{"compound": "InAl4P4N", "space_group": "Imm2", "method": "HSE06", "computed smallest direct gap [eV]": 1.766}
{"compound": "ordered NaTaSe1.5S0.5", "space_group": "P3m1", "system": "-1% biaxial strain in the (0001) plane", "method": "HSE06", "computed smallest direct gap [eV]": 1.687, "energy relative to the unstrained cell [meV/atom]": 2.446, "mean in-plane stress, positive in tension [GPa]": -1.925}
{"compound": "wurtzite lithium bromide", "method": "WC", "computed smallest direct gap [eV]": 4.833, "observed": "LiBr (Fm-3m): band gap = 7.6 eV"}
{"compound": "LaSH", "space_group": "P-6m2", "method": "HSE06", "computed smallest direct gap [eV]": 3.445, "hole mass (harmonic mean over directions) [m_e]": 0.389}
{"compound": "GaAl2As3", "space_group": "P3m1", "method": "HSE12", "computed smallest direct gap [eV]": 2.356}
{"compound": "silver cyanide (AgCN)", "space_group": "R3m", "system": "+0.5% biaxial strain in the (11-20) plane", "method": "HSE06+D3", "computed smallest direct gap [eV]": 5.252, "hole mass (harmonic mean over directions) [m_e]": 1.540, "energy relative to the unstrained cell [meV/atom]": 0.487, "mean in-plane stress, positive in tension [GPa]": 0.895}
{"compound": "Cs2Ag2ZrSe4", "space_group": "C222", "method": "r2SCAN", "computed smallest direct gap [eV]": 2.617}
{"compound": "Ge2Si7C", "space_group": "Imm2", "method": "r2SCAN", "remark": "doubtful: the gap is so narrow that the bands may be crossed or inverted", "computed smallest direct gap [eV]": 0.122}